Calculated properties

With HSE06, we obtain for ScRbS2 in R-3m, No. 166 a calculated least direct gap of 3.69 eV.
Calculations on InPbF7 in P2_1, No. 4 with HSE06 yield a calculated least direct gap of 4.07 eV.
Calculations on corderoite (Hg3S2Cl2) in I213 with r2SCAN yield a calculated least direct gap of 2.44 eV. Experiment gives it an optical gap of 3.2 eV.
Calculations on Rb3TlCl4 in Im-3m with r²SCAN+rVV10 yield a calculated least direct gap of 4.38 eV.
With HSE06, we obtain for CaGeCl6 in P312, No. 149 a calculated least direct gap of 3.89 eV.
With HSE06, we obtain for SrHF in P4_2/mmc, No. 131 a calculated least direct gap of 4.89 eV.
With HSE06, we obtain for normal spinel In2MgO4 a calculated least direct gap of 3.54 eV.
With HSE06, we obtain for MgCaS2 in R-3m, No. 166 a calculated least direct gap of 4.71 eV.
With HSE06, we obtain for perovskite ZrBaS3 a calculated least direct gap of 1.80 eV. Experiment gives it a band gap of 1.92 eV (single crystal, 295 K, band-to-band photoluminescence).
With HSE06, we obtain for Li2SnF6 in P-31m a calculated least direct gap of 7.87 eV.
With HSE06, we obtain for ZrNI in R-3m a calculated least direct gap of 2.75 eV.
Calculations on InGe2SbO8 in C2/c, No. 15 with HSE06 yield a calculated least direct gap of 3.47 eV.
With LDA, we obtain for MoNaKO4 in Cmcm, No. 63 a calculated least direct gap of 4.56 eV.
Calculations on inverse spinel SnMg2O4 in Imma, No. 74 with HSE06 yield a calculated least direct gap of 4.52 eV.
Calculations on CdMg4O5 in C2/m, No. 12 with HSE06 yield a calculated least direct gap of 4.88 eV.
Calculations on Ba2PbB6O12 in R-3 with HSE06 yield a calculated least direct gap of 5.53 eV.
With HSE06, we obtain for HfNa2O3 in C2/m, No. 12 a calculated least direct gap of 6.29 eV, a density of 6.10 g/cm³ and an energy above competing phases of -97 meV/atom.
Calculations on K2PdAs2 in Cmcm with HSE06 yield a calculated least direct gap of 1.61 eV.
With HSE06, we obtain for MgSb2F12 in R-3 a calculated least direct gap of 7.05 eV and a calculated band gap with spin-orbit coupling of 7.04 eV.
With r2SCAN, we obtain for La2PO2 in P-1, No. 2 a calculated least direct gap of 1.09 eV.
Calculations on Pb8O13As2 in C2/m, No. 12 with HSE06 yield a calculated least direct gap of 3.35 eV.
Calculations on chalcopyrite-type SnZnP2 with HSE06 yield a calculated least direct gap of 1.74 eV. Experiment gives it a band gap of 1.66 eV.
With HSE06, we obtain for Cs2SiTeSe2 in C2/m, No. 12 a calculated least direct gap of 2.34 eV.
Calculations on VCu3Se4 in P-43m, No. 215 with r2SCAN yield a calculated least direct gap of 1.34 eV.